First-principles data

Crystal	Symmetry	System	experiment	Method	Remark	Result
Nb2LiNaO6	R3	-	-	DFT (PBEsol)	-	calculated smallest direct gap 3.201 eV
CuNiCo	I4mm	-	-	EAM (force field)	-	shear modulus (Hill average) 70.80 GPa; Young's modulus (Hill average) 184.7 GPa; elastic constant C11 278.8 GPa; elastic constant C12 64.73 GPa; elastic constant C13 129.8 GPa; elastic constant C33 207.7 GPa
GeSc2Se2Te2	I-4m2	-1% biaxial strain in the (001) plane	-	DFT (PBE)	-	mean electron effective mass 0.46 electron masses
In3P2As	P3m1	-	-	PBE0	-	calculated smallest direct gap 1.836 eV
ordered Si0.75Ge0.25O2	C2	+3.38% [010]/[001] shear strain	-	PBE0@PBE	-	calculated smallest direct gap 7.488 eV
VTa3C4	C2/m	cell parameters taken from Ta3NbC4	-	LAK	-	density of states within about 0.2 eV of the Fermi level 0.301 states/eV per atom; spin polarisation near the Fermi level 5.53 %; largest spin moment on one atom 1.239 μB
AgPtMg2	P4/mmm	-	-	DFT (PBEsol)	-	density of states within about 0.2 eV of the Fermi level 0.331 states/eV per atom; mean Fermi velocity 7.954 10⁵ m/s
SnSrO3	R-3	-	SnSrO3 (Pnma): volume 13.13 Å³/atom (diffraction)	MACE-MPA-0 (machine-learned potential)	-	volume 15.2 Å³ per atom
HfGeN2	P4/mmm	-	-	MACE-MPA-0 (machine-learned potential)	-	lowest optical phonon at the zone centre (negative if imaginary) -288.2 cm⁻¹
Pt4YLaSi4	Cmmm	+1% [100] uniaxial strain	-	DFT (PBEsol)	-	density of states within about 0.2 eV of the Fermi level 0.351 states/eV per atom; energy relative to the unstrained cell 0.259 meV/atom; uniaxial stress, positive in tension 0.690 GPa
antiferrodistortive TiSrO3	-	+1.5% biaxial strain parallel to (001)	-	DFT (PBEsol)	-	strain normal to the (001) plane -0.968 %
ordered Zr0.5Ti0.5N	C2	-	-	DFT (PBEsol)	-	volume 10.6 Å³ per atom
AlGa2InP4	Pm	+2% [001] uniaxial strain	-	GFN1-xTB (tight binding)	-	volume 23.1 Å³ per atom
CdKCl3	Pm-3m	-	-	DFT (PBEsol)	-	calculated smallest direct gap 2.291 eV
PbAu4SiSb4	Amm2	-	-	DFT (PBE)	-	volume 26.8 Å³ per atom
ordered AlSe0.5S0.5	P-6m2	cell parameters taken from Ga2SeS	-	PBE+D3(BJ)	-	mean electron effective mass 0.46 electron masses
Bi2Ag3SbS6	P-3m1	-	-	DFT (r2SCAN)	-	hole mass (harmonic mean over directions) 0.293 m_e
CdTe	P63/mmc	-	-	DFT (PBE)	-	density of states within about 0.2 eV of the Fermi level 0.203 states/eV per atom; mean Fermi velocity 4.895 10⁵ m/s
Bi2Pt	P-3m1	-	-	DFT (PBEsol)	-	density of states within about 0.2 eV of the Fermi level 0.603 states/eV per atom; mean Fermi velocity 8.287 10⁵ m/s
ordered Mg0.5Zn0.5O	Cm	+1.5% strain along [100], no Poisson relaxation	Mg0.5Zn0.5O (alloy, P63mc): band gap 4.5 eV (film)	PBE0@PBE	-	calculated smallest direct gap 4.265 eV
ordered InSb0.5As0.5	P-4m2	-	-	SevenNet-0 (machine-learned potential)	-	volume 33.0 Å³ per atom
Al4HgNi	R-3m	under biaxial strain of -3% in the (0001) plane, other dimensions fixed	-	DFT (PBEsol)	-	density of states within about 0.2 eV of the Fermi level 0.299 states/eV per atom; energy relative to the unstrained cell 23.49 meV/atom; mean in-plane stress, positive in tension -7.631 GPa
IrV3O6	R3m	-	-	DFT (PBE)	doubtful	lattice constant c 19.86 Å; mean distance from the Ir site to its 3 nearest neighbours 1.980 Å
Ti3MnNaO8	Cm	-	-	PBE+U	-	lattice constant a 12.18 Å; lattice constant b 3.849 Å; lattice constant c 6.692 Å; β of the conventional cell 106.6 °